crystal, space group, case, functional, result, expt.
PbHgSSe, P6₃mc, -, PBEsol, calculated Eg^dir 0.623 eV, -
Na₂Mg₃Te₄, P4̄3m, -, PBE0, calculated Eg^dir 3.790 eV, -
HfTi₂TaSi₈, Pm, -, r²SCAN, heat of formation -0.47 eV/atom, -
EuHgSe₂, Pmc2₁, -, PBE+U, heat of formation -1.32 eV/atom, -
Ga₅PAs₄, R3m, -, PBE, electron band mass 0.04 m₀, -
C15 ZrV2, Fd-3m, -2.4% biaxial strain in the (001) plane, r²SCAN, cell volume per atom 16.4 Å3/atom, unstrained ZrV2 (Fd-3m): volume = 17.15 Å³/atom (diffraction)
Ta₃W₂C₅, R3̄m, -, MACE-MPA-0 (machine-learned potential), cell volume per atom 10.9 Å3/atom, -
niobium ditelluride, R3m, -, vdW-DF-cx, DOS near EF (about ±0.2 eV) 0.896 states/eV per atom; average Fermi velocity 2.551 10⁵ m/s; Drude plasma energy ħω_p averaged over directions 2.680 eV; Drude plasma frequency for light polarized in the basal plane 3.233 eV; Drude plasma frequency for light polarized along c 0.806 eV; orientationally averaged ρλ figure of merit 19.46 10⁻¹⁶ Ω m², -